Calculated properties

compound & space group & case & functional & remark & result & lab value \\
\hline
tetragonal CdF$_{2}$ & P4$_{2}$/mnm & (110) surface plane, 18.1 Å slab & WC & - & ionization energy 8.0 eV & CdF2 (Fm-3m): ionisation energy = 11.7 eV (photoemission threshold, Ar-sputtered and annealed surface, UPS) \\
orthorhombic Ni$_{6}$Pt$_{5}$V & Immm & - & HISS & - & calculated band gap 0.0 eV & - \\
La3RuTe & C2/m & (010) surface, 4.3 Å film & PET-OMat-S (machine-learned potential) & - & surface energy 0.6 J/m2 & - \\
monoclinic In$_{4}$BSb$_{5}$ & Cm & neutral vacancy on the antimony sublattice (next to 1 B), vs. pure elements, 30 atoms/cell & PBEsol & - & formation energy 1.9 eV & - \\
rhombohedral BiInTl$_{2}$Br$_{6}$ & R3 & - & HSE06+SOC & - & calculated widest gap near the Fermi level 1.442 eV; calculated gap between filled and empty levels 1.442 eV & - \\
tetragonal Cu$_{2}$SrB$_{2}$O$_{6}$ & I4/mcm & scandium replacing strontium, 1 in every 4 substituted & r2SCAN & not the ground state & lattice constant a 8.929 Å; lattice constant c 6.770 Å; change in volume per atom -1.651 % & - \\
monoclinic Cu$_{3}$SrGe$_{2}$ & C2/m & - & PBEsol & - & volume 17 Å³/atom & - \\
tetragonal CdZr & P4/nmm & neutral cadmium-on-zirconium antisite, 36-atom simulation cell & r2SCAN & - & mean outward shift of the defect site's first shell of neighbours -0.005 Å; largest shift of a host atom 0.068 Å & - \\
monoclinic Cu$_{8}$Y$_{3}$Mg & Cm & gold replacing copper (site 3 of 4), 1 in every 24 substituted & HSE06 & - & substitution energy -1.0 eV & - \\
wolframite-type MgWO4 & P2/c & - & HSE06 & - & calculated widest gap near the Fermi level 4.870 eV; calculated gap between filled and empty levels 4.870 eV & band gap = 4.06 eV (wolframite, monoclinic) \\
monoclinic Hf$_{5}$SSe$_{8}$Te & Cm & two-dimensional structure, 1-layer slab & HSE03 & - & calculated band gap 1.0 eV & - \\
tetragonal Ga$_{2}$Pd$_{7}$Sc & I4/mmm & (100) surface plane, 4.0 Å slab & r2SCAN & - & mean distance to the nearest neighbour 2.538 Å; distance between the film's outermost nuclei 2.202 Å; shortest distance between two atoms 2.485 Å & - \\
trigonal TlHgCsCl$_{6}$ & P312 & - & HSE06 & - & volume 36 Å³/atom & - \\
KBiTe2 & R-3m & (11-20) surface, 6.8 Å film & TM & doubtful: it includes the strain energy of another functional's geometry & surface energy 0.5 J/m2 & - \\
LaNi2SbN & Cmcm & - & LDA & - & density of states within about 0.4 eV of the Fermi level 0.701 states/eV per atom & - \\
orthorhombic Ni$_{5}$As$_{2}$ & Ibam & (110) surface plane, 10.3 Å slab & PBEsol & - & surface energy 1.4 J/m2 & - \\
MgSc2Zn & P4/mmm & neutral Sc-on-Zn antisite, 32-atom cell & LDA & - & density of states within about 0.4 eV of the Fermi level 1.117 states/eV per atom & - \\
C40 CrSi2 & P6222 & - & PBEsol & - & volume 12 Å³/atom & volume = 12.02 Å³/atom (diffraction) \\
monoclinic Al$_{3}$Cu$_{4}$Ir$_{3}$ & P2/m & (100) surface plane, 5.6 Å slab & HSE06 & - & work function 4.6 eV & - \\
cubic Pd$_{3}$Eu & Pm$\bar{3}$m & (111) surface plane, 4.7 Å slab & HSEsol & - & density of states within about 0.2 eV of the Fermi level 0.795 states/eV per atom; spin polarisation near the Fermi level 46.46 %; largest spin moment on one atom 6.924 μB & - \\
hexagonal AlCrTi$_{4}$C$_{2}$ & P$\bar{6}$m2 & (11$\bar{2}$0) surface plane, 7.5 Å slab & PBEsol & - & calculated band gap 0.0 eV & - \\
cubic NbCoSr$_{2}$O$_{6}$ & Fm$\bar{3}$m & hafnium replacing niobium, 1 in every 4 substituted & DD-PBE0 & - & calculated widest gap near the Fermi level 1.721 eV; calculated gap between filled and empty levels 0.000 eV & - \\
tetragonal AuPtTi & I4mm & - & PBEsol & - & density of states within about 0.2 eV of the Fermi level 0.472 states/eV per atom; mean Fermi velocity 3.998 10⁵ m/s; shear modulus (Hill average) 60.21 GPa; Young's modulus (Hill average) 164.3 GPa; elastic constant C11 238.2 GPa; elastic constant C12 213.0 GPa & - \\
trigonal GeSb$_{4}$Se$_{7}$ & P$\bar{3}$m1 & tellurium replacing selenium (site 3 of 4), 1 in every 28 substituted & LDA & doubtful: it includes the strain energy of another functional's geometry & substitution energy 0.3 eV & - \\